Simulation summary

MgHf₂Zr₃N₆ (C2/m) was studied in r²SCAN, where its density of states at the Fermi energy equals 0.25 per eV per atom.
palladium ditelluride (Pnma) was studied in r2SCAN+rVV10, where its ħω_p equals 3.84 eV, its vF,rms equals 5.78 ×10⁵ m/s, its ρ0 × λ equals 20.3 ×10⁻¹⁶ Ω m², its minimum plasma energy ħω_p equals 3.57 eV, its largest principal value of ωp equals 4.09 eV and its ρ × λ (best axis) equals 18.5 ×10⁻¹⁶ Ω m². When PdTe2 (P-3m1) is measured, the plasma energy is 4.5 eV (in the basal plane, 10 K, infrared reflectivity).